Computed values

compound; symmetry; system; method; remark; calculated Eg [eV]; experiment
tetragonal PdMnP; P4/nmm; (100) slab, 7.3 Å film; PBEsol+DMFT; -; 0.00; -
δ-chromium metal; -; (111) slab, 5.5 Å film; HSE06 hybrid DFT; -; 0.00; bulk Cr (Im-3m): band gap = 0 eV (a metal, no gap)
tetragonal ZnMgGe₂P₄; I4̄; -; SCAN+rVV10; -; 1.48; -
orthorhombic GaRhIr₅Mo; Pmmm; -; DFT (PBEsol); -; 0.00; -
PdNi5; P-6m2; (11-20) surface, 6.3 Å film; HSE06 hybrid DFT; -; 0.00; -
monoclinic Ga₂In₃P₃Sb₂; Cm; (010) slab, 4.2 Å film; DFT (PBEsol); -; 1.51; -
monoclinic InAg₂Au₆; C2/m; -; EV93; -; 0.00; -
Ni2Al5; -; (001) film, about 10 Å thick; HISS; -; 0.00; -
Ta2Nb5; R-3m; -; HSE06 hybrid DFT; -; 0.00; -
tetragonal In₈AuAg₃; P422; -; HSE06 hybrid DFT; -; 0.00; -
rhombohedral NiPd₂Co₂; R3m; (112̄0) slab, 5.2 Å film; HSE12s; -; 0.00; -
monoclinic Hf₃Ca₂O₈; C2/m; (100) slab, 15.7 Å film; r2SCAN meta-GGA; doubtful: two programs disagree under PBEsol; 4.00; -
monoclinic Ir₁₀Ta₅Hf; P2/m; -; DFT (PBEsol); -; 0.00; -
orthorhombic Al₃PtTi₂; Cmmm; (100) slab, 9.5 Å film; HSE06 hybrid DFT; -; 0.00; -
Rb2TeBr4I2; C2/m; -; HSE06 hybrid DFT; -; 2.43; -
orthorhombic ZnCd₄STe₄; Imm2; (100) slab, 6.7 Å film; HSE06 hybrid DFT; doubtful: the cells may differ in a second way, such as a distortion that only some of them made, so their differences needn't come from the stated change; 2.07; -
tetragonal NpS₂; P4/nmm; (001) slab, 14.9 Å film; DFT (PBEsol); -; 0.00; -
tetragonal In₃TiZr₄; I4/mmm; -; r²SCAN+SOC; -; 0.00; -
triclinic Cu₁₃Ni₂; P1̄; -; HISS; -; 0.00; -
tetragonal CoV₈; I4/mmm; (110) slab, 18.5 Å film; DFT (PBEsol); -; 0.00; -
CaO; P63/mmc; (11-20) surface, 9.9 Å film; r2SCAN meta-GGA; -; 2.95; bulk CaO (NaCl type, Fm-3m): band gap = 7.0 eV (approximate value)
HfTaSSe3; Pm; sheet, 1 layer; rev-vdW-DF2; -; 0.00; -
tetragonal tricalcium aluminate; I4/mmm; (101) slab, 7.2 Å film; HISS; -; 5.06; -
tetragonal PtTi₂ScN; I4/mcm; (100) slab, 11.4 Å film; HISS; -; 0.00; -
tetragonal BiCa₄Te₂I; I4/mmm; (100) slab, 9.5 Å film; HSE06 hybrid DFT; -; 1.82; -
V11Cr; Cmmm; (010) surface, 18.8 Å film; HSE06 hybrid DFT; -; 0.00; -
AgAuSc; -; (110)-oriented film, about 7 Å thick, with Cu for the outermost Ag; HSE06 hybrid DFT; -; 0.00; -
monoclinic ZnMg₂Te₃; Cc; (010) slab, 13.4 Å film; MVS; -; 3.21; -
AgCu5; P4/mmm; (110) surface, 5.6 Å film; HSE06 hybrid DFT; -; 0.00; -
trigonal Al₃GaAs₃Sb; P3m1; -; DFT-LDA; doubtful: the gap is so narrow that the bands may be crossed or inverted; 0.12; -
monoclinic Co₄W₃NbGe₄; Pm; -; DFT (PBEsol); -; 0.00; -
tetragonal PtNiS₂; I4₁22; -; TASK; -; 0.00; -